DFT results

Calculations on the (11-20) surface of Na4CoGa3O8 (space group R-3m) (no spin) with r2SCAN+rVV10 yield a γ_surf of 2.30 J m-2.

With r2SCAN+U, we obtain for TiVO3 (space group R3c) (remark: without scattering by spins) a BTE-calculated LTC along the a axis at 300 K using r2SCAN+U of 14.05 W m⁻¹ K⁻¹, a lattice thermal conductivity along the b axis at 300 K (BTE, r2SCAN+U) of 14.05 W m⁻¹ K⁻¹, a c-axis lattice thermal conductivity at 300 K from the Boltzmann transport equation with r2SCAN+U of 16.82 W m⁻¹ K⁻¹, a r2SCAN+U Boltzmann-transport lattice thermal conductivity κ_l along the highest-κ direction at 300 K of 16.82 W m⁻¹ K⁻¹ and an average lattice thermal conductivity of the isotopically pure crystal at 300 K (BTE, r2SCAN+U) of 15.05 W m⁻¹ K⁻¹.

Calculations on ordered CsBa0.25Sr0.75AsO3 (space group R3, rhombohedral) with DD-r2SCANH with spin-orbit coupling yield a bandgap difference (lowest direct − fundamental, DD-r2SCANH) of 0.07 eV.

With r2SCAN+U, we obtain for paramontroseite VO2 (space group Pnma) a highest magnetic moment on any atom of 0.88 μ_B, a magnetisation μ_0M of 0.36 T, a magnitude of the spin polarization at the Fermi level of 100 % and an energy of the lowest non-ferromagnetic order relative to the ferromagnetic state of 10 meV per magnetic atom.

Calculations on a (001)-oriented surface of GST124 (space group C2/m, monoclinic) with r2SCAN+rVV10 yield a γ_surf of 0.23 J m-2.

With r2SCAN+rVV10, we obtain for a (10-11)-oriented surface of Al2AsGeK (space group P6_3mc, hexagonal) a γ_surf of 0.66 J m-2.

With DFT-r2SCAN, we obtain for AgCu2Se3TaTe (space group Cm, monoclinic) a V/N of 25.8 Å3/atom.

With DFT-HSE06, we obtain for LaNb3S6 (space group P6_322, hexagonal) a calculated E_g^dir of 1.49 eV.

With r2SCAN+U, we obtain for Cr3Fe2O12 (space group P2_1/c, monoclinic) a V/N of 14.3 Å3/atom.

Calculations on ordered Ga2SiAsTe0.5Se1.5 (space group P3m1, trigonal) with DFT-HSE06 yield a calculated E_g^dir of 1.45 eV.

With DFT-r2SCAN, we obtain for a (001)-oriented surface of ordered HgAs1.5P0.5 (space group P2_12_12_1, orthorhombic) a γ_surf of 0.31 J m-2.

Calculations on AlTi4N5 (space group P3m1) (wavelength: 800, thickness: 10) with DFT-r2SCAN yield a b* value of 60, a C*_ab of 61, a solar absorptivity of a planar surface of 29 %, a T_vis (daylight, 10 nm thick film) of 77 %, a width of the hyperbolic energy window of 0.00 eV and a polarization-dependent reflectance difference (800 nm) of 1 points.

With DFT-r2SCAN, we obtain for Al7Cu4S16Ti (space group R-3m, rhombohedral) a V/N of 17.4 Å3/atom.

Calculations on a (012)-oriented surface of Be3Ru (space group Pmmn, orthorhombic) with DFT-r2SCAN yield a work function φ of 5.03 eV.

Calculations on HgPt (space group P4/mmm, tetragonal) with r2SCAN, intrinsic part, bands filled at 300 K (remark: two meshes differ by 24) yield a σ_SH (r2SCAN, spin ∥ spin current) of 20 ħ/e S/cm.

With a Pourbaix diagram (r2SCAN, with tabulated energies of ions and oxides), we obtain for Ca3O4Y (space group I4/mmm, tetragonal) (pH: 7) a ΔG_pbx (pH 7, 1.23 V) of 1.07 eV atom⁻¹, a mole fraction of constituent elements other than O and H leached or evolved as gas at 1.23 V, pH 7 of 100 % and a volume of oxygen-bearing solid decomposition products relative to the original volume at 1.23 V and pH 7 of 0.0.